DFT results

| formula | space group | case | expt. | theory | remark | result |
|---|---|---|---|---|---|---|
| HfZr6In | Cmmm | Cmmm order | - | PBEsol | doubtful: it relaxed to a cell whose proportions differ from the given one's by over 8% | mean density of states in a window of roughly ±0.4 eV centred on EF 1.222 states/eV per atom; energy relative to the P4/mmm ordering 10.64 meV atom⁻¹ |
| C12H16Cl2AgN4O8 | #2 | - | - | LDA | - | mean density of states in a window of roughly ±0.4 eV centred on EF 0.066 states/eV per atom |
| Sc5Ge3 | #193 | (0001) plane strained biaxially by +1.5% | - | r²SCAN+SOC | doubtful: the average over energy may be far from the value at the Fermi level itself, and can even change the other way | mean density of states in a window of roughly ±0.4 eV centred on EF 0.611 states/eV per atom |
| Pb2Si11C | #44 | - | - | v2-sregTM | - | mean density of states in a window of roughly ±0.4 eV centred on EF 0.183 states/eV per atom |
| In3B4N4P3 | #160 | - | - | vdW-DF-cx | - | mean density of states in a window of roughly ±0.4 eV centred on EF 0.127 states/eV per atom |
| MgNi8 | #139 | in the ferromagnetic phase | - | N12 | - | mean density of states in a window of roughly ±0.4 eV centred on EF 1.562 states/eV per atom; spin polarization around the Fermi energy -42.09 %; maximum local spin moment 0.440 Bohr magnetons |
| Ir6CdAl5 | #65 | - | - | LDA | - | mean density of states in a window of roughly ±0.4 eV centred on EF 0.174 states/eV per atom |
| TaNb2Ni2Al7 | #8 | +1.5% [010] uniaxial strain | - | r2SCAN | - | mean density of states in a window of roughly ±0.4 eV centred on EF 0.576 states/eV per atom; energy relative to the unstrained structure 2.481 meV atom⁻¹; applied uniaxial stress (σ > 0 for tension) 3.707 GPa |
| HfSnTe4 | P-3m1 | - | - | LDA | - | mean density of states in a window of roughly ±0.4 eV centred on EF 0.393 states/eV per atom |
| MgV2O4 | #63 | AFM stacking of FM (010) layers | MgV2O4 (tetragonally distorted spinel, I-4m2): ordered moment 0.47 μB (for V, neutron diffraction) | r2SCAN | - | mean density of states in a window of roughly ±0.4 eV centred on EF 0.568 states/eV per atom; maximum local spin moment 1.523 Bohr magnetons; energy relative to the ferromagnetically initialized configuration -45.28 meV per V atom |
| BaCaCuZn4Ge3 | P-4m2 | +3% biaxial strain in the (001) plane | - | HSEsol | - | mean density of states in a window of roughly ±0.4 eV centred on EF 0.279 states/eV per atom; energy relative to the unstrained structure 8.844 meV atom⁻¹; average in-plane stress (tensile positive) 2.223 GPa |
| Ni4AgPdSn8 | #12 | (001) plane strained biaxially by -1% | - | LDA | - | mean density of states in a window of roughly ±0.4 eV centred on EF 0.373 states/eV per atom |